Calculated properties

* crocoite (lead chromate): vdW-DF-cx average volume per atom 14.5 Å3/atom; vs measured: volume 14.62 Å³/atom (diffraction)